DFT results

When AlB2-type BaGa2 is calculated with MACE-MPA-0 (machine-learned potential), the volume is 29.2 Å³ per atom.

We ran optPBE-vdW on Ga2SeTe2 (R-3m) (on the lattice of Sb2SeTe2) and found that its density of states within about 0.2 eV of the Fermi level is 0.668 states/eV per atom.

When 6H-silicon carbide (#186) (+1.6% (0001) biaxial strain) is calculated with MGGAC, the theoretical band gap is 2.71 eV. Measurements on unstrained SiC (6H, P63mc) find a band gap of 2.86 eV (298 K, indirect).

We ran SCAN on HfZr3Ga2 (Fmm2) (remark: doubtful: it includes the strain energy of another functional's geometry) and found that its formation energy is -0.53 eV per atom.

When potassium aurate (#63) (+1.5% biaxial (001) strain at constant perpendicular cell length) is calculated with DFT-r2SCAN, the lowest optical phonon at the zone centre (negative if imaginary) is 87.71 cm⁻¹, the mean electronic relative permittivity is 3.425 and the long-wavelength refractive index (mean over directions) is 1.851.

We ran DFT-PBEsol on ScTiRh (#189) and found that its lowest optical phonon at the zone centre (negative if imaginary) is 77.68 cm⁻¹.

We ran HSE03 on YScSn2 (#6) and found that its theoretical band gap is 0.00 eV.

When CuInSiGeO6 (#146) is calculated with DFT-HSE06, the energy of mixing from CuInGe2O6 and CuInSi2O6 in the R3 structure is 4.013 meV/atom.

We ran DFT-r2SCAN on HfZrRuZn (#139) (cell parameters taken from HfNbRuZn) and found that its lowest optical phonon at the zone centre (negative if imaginary) is 102.0 cm⁻¹.

We ran MACE-MPA-0 (machine-learned potential) on TaZn6Al (#123) and found that its elastic constant C44 is 26.15 GPa, its Poisson's ratio (Hill average) is 0.341, its longitudinal speed of sound in a polycrystal is 4.218 km/s, its transverse speed of sound in a polycrystal is 2.074 km/s and its elastic Debye temperature is 279.9 K.

We ran r²SCAN+D3(BJ)-ATM on CaCdZn2Te4 (R3m) (remark: without LO-TO splitting) and found that its highest zone-center phonon is 238 cm⁻¹.

We ran DFT-r2SCAN on Mg2Sc2Ag3Zn (#115) and found that its phonon-limited resistivity at 300 K is 18.2 μΩ cm.

We ran DFT-HSE06 on CoAl2 (#225) and found that its formation energy is -0.08 eV per atom.

We ran DFT-PBEsol on K3BiSe4 (#65) and found that its density is 4.385 g/cm³, its mean distance to the nearest neighbour is 3.040 Å, its lattice constant a is 10.52 Å, its lattice constant b is 12.68 Å, its lattice constant c is 3.647 Å and its mean distance from the K site to its first shell of neighbours is 3.323 Å.

We ran DFT-HSE06 on Ag5AuCu2 (#139) and found that its density of states within about 0.2 eV of the Fermi level is 0.235 states/eV per atom.

When Ca2AuBi (#225) (-1.5% (001) biaxial strain) is calculated with revTPSS, the volume is 26.2 Å³ per atom.

When ordered CdS0.25Te0.25Se0.5 (#7) is calculated with HISS, the hole mass (harmonic mean over directions) is 0.372 m_e and the energy of mixing from Cd4SSe3 and Cd4STe3 in the Pmn21 structure is 6.170 meV/atom.

When InAlSb2 (I-42d) is calculated with PBEsol on HSE06 bands + spin-orbit coupling, the electron mobility at 300 K (mean over directions) is 9791 cm²/(V s), the electron mobility at 300 K (in the basal plane) is 9841 cm²/(V s), the electron mobility at 300 K (along c) is 9690 cm²/(V s), the hole mobility at 300 K (mean over directions) is 433.4 cm²/(V s), the hole mobility at 300 K (in the basal plane) is 428.1 cm²/(V s) and the hole mobility at 300 K (along c) is 444.0 cm²/(V s). Experiment gives In0.5Al0.5Sb (alloy, F-43m) a hole mobility of 80 cm²/(V s) (298 K, p-type).

We ran PET-OMAD-S (machine-learned potential) on CdHg5Se3Te3 (#156) and found that its bulk modulus is 44 GPa.

We ran DFT (LDA) on Sr3Ga2O6 (#139) and found that its theoretical smallest direct gap is 2.124 eV.

When YTiB4 (#191) (cell parameters taken from YZrB4) is calculated with DFT-HSE06, the density of states within about 0.2 eV of the Fermi level is 0.219 states/eV per atom.

We ran DFT-HSE06 on ordered Cs0.5K0.5AgTe (#164) (cell parameters taken from CsKNa2Te2) and found that its theoretical smallest direct gap is 1.454 eV.

We ran DFT (LDA) on Pb4CdS3Se2 (#107) (cell parameters taken from Pb4MgS3Se2) (remark: doubtful: the gap is so narrow that the bands may be crossed or inverted) and found that its theoretical band gap is 0.09 eV.

We ran HISS on magnesium boron nitride (#123) and found that its volume is 10.5 Å³ per atom. Experimentally, Mg3BN3 (P63/mmc) has a volume of 12.46 Å³/atom (diffraction).

We ran DFT-r2SCAN on Na2YSbSe4 (#10) (remark: doubtful) and found that its electron effective mass is 0.25 electron masses.

When Ca2RhCuGa (Imm2) (at 1.5 GPa) is calculated with DFT-r2SCAN, the lowest optical phonon at the zone centre (negative if imaginary) is 105.1 cm⁻¹.

We ran MGGAC on galena (lead sulfide) (#225) (+1% strain applied along the [110] axis) and found that its theoretical band gap is 0.69 eV. As measured, unstrained PbS (cubic, Fm-3m) has a band gap of 0.41 eV (298 K).

When Li2BaGeSe2S2 (Fmm2) is calculated with DFT-PBEsol, the hole mass (harmonic mean over directions) is 0.795 m_e, the shear modulus (Hill average) is 19.86 GPa, the Young's modulus (Hill average) is 50.89 GPa, the Poisson's ratio (Hill average) is 0.281 and the longitudinal speed of sound in a polycrystal is 4.052 km/s.

When BaZnGe (#194) (+2.4% biaxial (0001) strain at constant perpendicular cell length) is calculated with DFT-HSE06, the lowest optical phonon at the zone centre (negative if imaginary) is 61.84 cm⁻¹.

When cuprous oxide (#224) (+1.5% strain applied along the [110] axis) is calculated with mBJ, the theoretical band gap is 0.80 eV. Experiment gives unstrained Cu2O (Pn-3m) a band gap of 2.0 eV (0 K).

We ran PET-OMat-S (machine-learned potential) on TiRhCuGa (#216) (+2.4% biaxial (111) strain at constant perpendicular cell length) and found that its lowest optical phonon at the zone centre (negative if imaginary) is 76.50 cm⁻¹.

We ran DFT-r2SCAN on CsMgAuSe2 (#67) and found that its volume is 30.2 Å³ per atom.